DFT results

When Ba2SnPbO6 (P4/mmm) (at 8 GPa) is calculated with SevenNet-0 (machine-learned potential), the atomic volume is 15 Å3/atom. When Tc₂N (P6₃/mmc) is calculated with LDA (VWN), the mean density of states in a window of roughly ±0.2 eV centred on E_F is 0.533 states/eV per atom. We ran PBE0@PBE on Al₄PAs₂Sb (Pmm2) and found that its theoretical bandgap is 2.1 eV. When Ga3ScO6 (Cm) (-1.2% biaxial strain in the (001) plane) is calculated with PBE, the atomic volume is 11 Å3/atom. When tetragonal zirconia (strained +1.5% in shear between [001] and [100]) is calculated with r²SCAN, the CBM effective mass is 0.85 m_0. When aluminum tantalate (C2/m) (uniaxially strained by -2.25% along [010], zero transverse strain) is calculated with PET-MAD-S 1.6 (machine-learned potential), the E(ε) − E(0) is 7.056 meV atom⁻¹ and the σ (uniaxial, tension positive) is -8.779 GPa. We ran PET-OMAD-S (machine-learned potential) on CuAu-ordered InGaP₂ and found that its lowest ω_opt(Γ) (< 0 if imaginary) is 71.26 cm⁻¹. When face-centered cubic nickel is calculated with PBEsol, the ρ_calc is 9.391 g/cm^3, the mean NN distance is 2.448 Å, the lattice parameter a is 3.463 Å and the average Ni-site bond length (12 nearest neighbors) is 2.448 Å. In the lab, it shows a density of 8880 kg/m³ (fcc) and a = 3.524 Å (face-centered cubic, 300 K). We ran r²SCAN on A15 Ti₃Ir (Pm3̄n) and found that its mean density of states in a window of roughly ±0.2 eV centred on E_F is 1.251 states/eV per atom. When Mg3SbH3 (Pm-3m) is calculated with PBEsol, the c44 is 19.80 GPa. When In₄SbBi₃ (Amm2) (-1.6% strain applied along the [010] axis) is calculated with PBEsol, the largest Sb–ligand distance in the first coordination shell is 3.039 Å and the mean ε_trans is 0.715 %. When K2NiO2 (I4/mmm) (-3.6% biaxial strain in the (001) plane) is calculated with PW91, the atomic volume is 19 Å3/atom. Experiment gives unstrained K2NiO2 (I4/mmm) a volume of 20.06 Å³/atom (diffraction). When K₂HgO₂ (I4/mmm) is calculated with PBEsol, the atomic volume is 21 Å3/atom. When K2HgO2 (I4/mmm) is measured, the volume is 21.42 Å³/atom (diffraction). We ran r2SCAN+rVV10 on fluorite titanium dioxide and found that its harmonic average of the effective mass of holes over crystal directions is 0.560 m_0. In experiments on TiO2 (anatase, I41/amd), the hole mass is 0.8 m_e. We ran PBEsol on NaLaPt₁₀ (P6/mmm) and found that its ρ_calc is 16.32 g/cm^3, its mean NN distance is 2.734 Å, its lattice parameter a is 5.333 Å, its c-axis length is 8.727 Å and its average distance from the Pt site to its first coordination shell is 2.669 Å. We ran SevenNet-l3i5 (machine-learned potential) on HZO (P2₁) (+3.6% (010) biaxial strain) and found that its E(ε) − E(0) is 25.97 meV atom⁻¹ and its avg. in-plane stress (+ = tension) is 9.534 GPa. We ran r²SCAN on TiRu₃Al₆ (Amm2) (under biaxial strain of +2% in the (010) plane, other dimensions fixed) and found that its mean NN distance is 2.586 Å, its shortest Ti–neighbor distance in the first coordination shell is 2.678 Å and its largest Ti–ligand distance in the first coordination shell is 3.196 Å. We ran LDA on potassium hexachloromolybdate(IV) (Fm3̄m) and found that its theoretical bandgap is 0.0 eV. When TiF₂Cl₂ (Cmmm) is calculated with r2SCAN+D3(BJ), the theoretical bandgap is 1.5 eV. We ran PBEsol on CoNiF₄ (Cmmm) (+2.4% (001) biaxial strain) and found that its magnetic moment is 0.2 μB/atom. We ran r2SCAN+SOC on cubic rhenium trioxide (remark: doubtful) and found that its mean density of states in a window of roughly ±0.2 eV centred on E_F is 0.211 states/eV per atom. When Hf2SnO6 (Immm) is calculated with r²SCAN, the atomic volume is 11 Å3/atom. We ran PBE on CuGaTi₂Se₆ (P4/mmm) (remark: doubtful) and found that its electronic density of states at the Fermi level N(E_F) is 0.404 states/eV per atom. We ran r2SCAN+rVV10 on Sn₄C₃Ge (R3m) and found that its mean density of states in a window of roughly ±0.2 eV centred on E_F is 0.140 states/eV per atom.